* Ba3Mg2Cu2Bi4 in P-3m1, trigonal, -1% biaxial strain in the (0001) plane: HSE06 computed band gap 0.55 eV
* Mo4ReS9Te in Cm, monoclinic, -2.4% biaxial strain in the (001) plane: r2SCAN+D3(BJ) computed band gap 0.00 eV
* AsOF in Cc, monoclinic, +1% biaxial strain in the (100) plane: DD-r2SCANH computed band gap 7.52 eV
* MgFeC2O6 in R-3, rhombohedral: HSE06 computed band gap 3.86 eV
* Ca2CrTaO6 in C2/m: HSE06 computed band gap 3.85 eV
* Li3CeSb2 in P-3m1, trigonal, +1.2% shear strain between [11-20] and [1-100]: B1WC computed band gap 0.50 eV
* V2O in P-3m1, trigonal: HSE06 computed band gap 0.00 eV
* RuO2 in P4_2/mnm, tetragonal, -0.5% biaxial strain in the (110) plane: r2SCAN computed band gap 0.00 eV; vs observed: unstrained RuO2 (P42/mnm): band gap 0 eV (a metal, no gap)
* LiGaSnSe4 in Aem2: LDA computed band gap 0.78 eV
* TiSn3S4Se4 in Pm, monoclinic, +3% uniaxial strain along [010]: TM computed band gap 0.00 eV
* PtAu in Pm-3m, cubic: HSE06 computed band gap 0.00 eV; vs observed: Au0.5Pt0.5 (alloy): band gap 0 eV (metallic, no gap)
* ordered In0.2Sc0.8N in I4/m, tetragonal: PBE0 computed band gap 2.67 eV
* C30H18 in P2_1/c, monoclinic, at 4 GPa: LDA computed band gap 2.14 eV
* InBi in P4/nmm, +0.8% biaxial strain in the (110) plane: r2SCAN computed band gap 0.00 eV
* YTiMoIr2 in I-4m2: HSE06 computed band gap 0.00 eV
* Ba2ScBiO6 in R-3: HSE06 computed band gap 3.64 eV